r2SCAN predicts that SiGeN2O in P1 has a mean electronic relative permittivity of 3.655 and a long-wavelength refractive index (mean over directions) of 1.912.
DD-r2SCANH gives TlLi2AsI6 in R-3, rhombohedral (ε_[0001] = -1%, uniaxial) a computed smallest direct gap of 2.979 eV.
rMS-RPBEl predicts that InNaRb2Br4 in P2/m, monoclinic has a formation energy of -1.42 eV/atom.
MACE-MPA-0 (machine-learned potential) predicts that Al5Zn in P-1, triclinic (remark: doubtful) has a lowest optical phonon at the zone centre (negative if imaginary) of 77.38 cm⁻¹.
HSE06 gives CrHfWN3 in P3m1 a bulk modulus of 302 GPa.
PET-OMAD-S (machine-learned potential) gives Ga2In2N3As in Pmm2, orthorhombic ((010)-plane biaxial strain: +2.4%) (remark: without LO-TO splitting) a highest zone-center phonon of 542 cm-1.
PET-OMat-S (machine-learned potential) predicts that tellurium in P3_121, trigonal (applied [0001]–[1-100] shear of +3%) (remark: without LO-TO splitting) has a highest zone-center phonon of 135 cm-1. As measured, unstrained Te (crystalline tellurium (helical chains), P3121) has a highest zone-centre phonon of 144 cm⁻¹ (Raman spectroscopy).
vdW-DF3-opt2 gives As2SeSCl2 in Pm, monoclinic a volume of 23.7 Å³/atom.
r2SCAN gives BiInLi2Te4 in P2/m, monoclinic a density of 6.139 g/cm³, a mean distance to the nearest neighbour of 3.019 Å, a lattice constant a of 7.467 Å, a lattice constant b of 4.323 Å, a lattice constant c of 7.513 Å and a β of the conventional cell of 108.9 °.
r2SCAN gives YCo2SiAs in I4mm a density of 6.826 g/cm³, a mean distance to the nearest neighbour of 2.426 Å, a lattice constant a of 3.960 Å, a lattice constant c of 9.613 Å and a mean distance from the As site to its 5 nearest neighbours of 2.364 Å.
PBEsol predicts that GeSi2 in I-4m2, tetragonal ((001)-plane biaxial strain: -2%) has a lowest optical phonon at the zone centre (negative if imaginary) of 86.54 cm⁻¹, a mean lattice thermal conductivity at 300 K of 64.59 W/(m K), a lattice thermal conductivity across the c axis at 300 K of 67.03 W/(m K) and a mean lattice thermal conductivity at 300 K with a single isotope of each element of 72.40 W/(m K).
SCAN gives hexagonal diamond tin in P6_3/mmc, hexagonal ((0001)-plane biaxial strain: -1.5%) a density of states within about 0.2 eV of the Fermi level of 0.062 states/eV per atom.
PBEsol predicts that Ba3NiO4 in I4/mmm has an elastic constant C33 of 115.8 GPa, an elastic constant C44 of 18.05 GPa, a Poisson's ratio (Hill average) of 0.322, a longitudinal speed of sound in a polycrystal of 4.646 km/s, a transverse speed of sound in a polycrystal of 2.382 km/s and an elastic Debye temperature of 310.5 K.
BLYP predicts that In3HfN4 in Pm-3m, cubic has a density of states within about 0.4 eV of the Fermi level of 0.252 states/eV per atom.
r2SCAN predicts that PbSiN2 in I-42d, tetragonal has a formation energy of -0.44 eV/atom.
r2SCAN predicts that CsZnAs in P63/mmc has a volume of 30.8 Å³/atom.